rhombohedral ordered Mg<sub>0.4</sub>Hg<sub>0.4</sub>Zn<sub>0.2</sub>S (space group No. 160), -2.25% (11-20) biaxial strain by DFT (r2SCAN) → mean atomic volume 22.8 Å³/atom
Y3ScO6 (space group R-3), +2% uniaxial strain along [11-20] by hybrid DFT (HSE06) → computed lowest direct bandgap 6.182 eV
tetragonal Mg<sub>2</sub>PbGeP<sub>4</sub> (space group No. 82), in the unit cell of Mg<sub>2</sub>PbGeAs<sub>4</sub> by hybrid DFT (HSE06) → computed energy band gap 1.19 eV
NbAs (space group I41md), +5.4% shear strain between [100] and [001] by N12 → min. optical phonon freq. at Γ (imag. as negative) 155.2 cm^-1
monoclinic MgZnHgO<sub>3</sub> (space group No. 10) by WC → computed energy band gap 0.84 eV
tetragonal Li<sub>2</sub>AlF<sub>5</sub> (space group No. 123) by PET-MAD-S 1.6+D3(BJ) (machine-learned potential) → mean atomic volume 11.9 Å³/atom
rhombohedral CdIn<sub>2</sub>PbO<sub>6</sub> (space group No. 146) by DFT (LDA) → ΔH<sub>f</sub> -1.49 eV per atom
rhombohedral ordered Sn<sub>0.4</sub>Si<sub>0.1</sub>Ge<sub>0.5</sub> (space group No. 160), 1 GPa by PET-OMAD-S (machine-learned potential) → mean atomic volume 26.4 Å³/atom
tetragonal Fr<sub>2</sub>NbOF<sub>5</sub> (space group No. 107), uniaxial strain ∥ [100]: -1.5% by DFT-PBEsol → E<sub>strain</sub> 0.202 meV/atom, uniaxial normal stress (compression negative) -0.184 GPa
CsK2RbAu2P2 (space group #6), (001) plane strained biaxially by +1% by PET-MAD-S 1.6 (machine-learned potential) → min. optical phonon freq. at Γ (imag. as negative) 39.62 cm^-1
tetragonal MoAl<sub>4</sub> (space group No. 87) by DFT-PBEsol → min. optical phonon freq. at Γ (imag. as negative) 200.2 cm^-1
hexagonal ScNi<sub>2</sub>Si (space group No. 194) by hybrid DFT (HSE06) → computed energy band gap 0.00 eV
CsB2NbO6 (space group R-3m) by r2SCAN+D3(BJ)-ATM → min. optical phonon freq. at Γ (imag. as negative) 75.44 cm^-1, mean electronic dielectric constant ε<sub>∞</sub> 3.443, long-wavelength index of refraction (isotropic average) 1.855, extraordinary minus ordinary refractive index -0.278
hexagonal Ti<sub>2</sub>V<sub>3</sub>CN<sub>4</sub> (space group No. 187) by MS-PBEl → ΔH<sub>f</sub> -0.92 eV per atom
tetragonal ordered Ba<sub>0.5</sub>Ca<sub>0.5</sub>Te (space group No. 123) by hybrid DFT (HSE06) → computed energy band gap 2.32 eV
HfRu3B (space group Pm-3m) by PBEsol+DMFT → long-time d-shell moment in the paramagnet (maximum over sites) 0.092 μ_B, instantaneous d-shell moment (maximum over sites) 1.487 μ_B, quasiparticle mass renormalisation 1.175
Zr3TiS8 (space group R-3m) by r2SCAN+D3(BJ) → ΔH<sub>f</sub> -1.78 eV per atom
AgB (space group R-3m) by r2SCAN+rVV10 → DOS within ~0.2 eV of E<sub>F</sub> 0.250 states/eV per atom, direction-averaged Drude plasma frequency 7.270 eV, in-plane Drude plasma frequency 7.744 eV, bare c-axis plasma frequency ω<sub>p</sub>,c 6.215 eV, ρ<sub>0λ</sub> averaged over transport directions 9.553 10⁻¹⁶ Ω m², ρλ perpendicular to the c-axis 7.891 10⁻¹⁶ Ω m²
HfNi2Si2 (space group I4/mmm) by DFT (r2SCAN) → DOS within ~0.2 eV of E<sub>F</sub> 0.496 states/eV per atom
rhombohedral In<sub>3</sub>GaAsBi<sub>3</sub> (space group No. 160) by DFT (LDA) → mean atomic volume 32.8 Å³/atom
rhombohedral ordered Mg<sub>0.6</sub>Zn<sub>0.4</sub>O (space group No. 166) by MACE-MPA-0 (machine-learned potential) → compression modulus 159 GPa
tetragonal Au<sub>2</sub>AgZn (space group No. 99) by vdW-DF2 → computed energy band gap 0.00 eV
tetragonal In<sub>2</sub>S<sub>3</sub> (space group No. 109) by DFT (LDA) → mean atomic volume 28.4 Å³/atom; vs measured: In2S3 (R-3c): volume 21.83 Å³/atom (diffraction)
tetragonal Au<sub>2</sub>NiIn (space group No. 139), in the unit cell of Au<sub>2</sub>AgIn by rMS-RPBEl → magnetic moment per atom 0.00 Bohr magnetons per atom